First-principles data

Q: What does DFT (PBEsol) give for CuInS2 in P63/mmc?
A: The E_f is -0.38 eV/atom.
Experimentally, CuInS2 (I-42d) has a formation enthalpy of -222 kJ/mol (give or take 0.034, from 902 to 1,110 K, by Knudsen-cell mass spectrometry).

Q: What does DFT (PBEsol) give for klockmannite CuSe in P63/mmc (remark: doubtful: it includes the strain energy of another functional's geometry)?
A: The E_f is -0.10 eV/atom.
When it is measured, the formation enthalpy is -39.5 kJ/mol, or -0.205 eV/atom (α, 298.15 K, direct synthesis calorimetry).

Q: What does PBE+U give for Ca2PbV2O8 in R3m?
A: The E_f is -2.65 eV/atom.

Q: What does RPBE give for Cd7S2Se5 in Immm (Immm order with 43% unlike pairs)?
A: The E_f is -0.50 eV/atom.

Task: estimate the PET-OMat-S (machine-learned potential) result for Ni3Ru2Al3 in Pmm2.
Answer: E_f -0.40 eV/atom

Task: estimate the WC result for GaScO3 in P3m1.
Answer: E_f -2.68 eV/atom

Q: What does DFT (PBE) give for Ca2Bi in I4/mmm?
A: The E_f is -0.77 eV/atom.

Task: estimate the DFT (PBE) result for D022 VAl3.
Answer: E_f -0.31 eV/atom
Experiment gives it a formation enthalpy of -111 kJ/mol (at 298 K, by calorimetry).

Q: What does DFT-LDA give for YTaO4 in P-4m2 (remark: doubtful: it includes the strain energy of another functional's geometry)?
A: The E_f is -3.55 eV/atom.
When YTaO4 (M' monoclinic, P2/c) is measured, the formation enthalpy is -2067 kJ/mol, or -3.571 eV/atom (powder, 298 K, oxide melt solution calorimetry with literature oxide enthalpies).

Task: estimate the DFT (PBEsol) result for Fe3Pt2Mn in P4/mmm.
Answer: E_f -0.01 eV/atom

Task: estimate the DFT (PBE) result for HoNi6In6 in P6/mmm.
Answer: E_f -0.21 eV/atom

Q: What does PBE+D3(BJ) give for Mg2AsCl in P3m1?
A: The E_f is -1.14 eV/atom.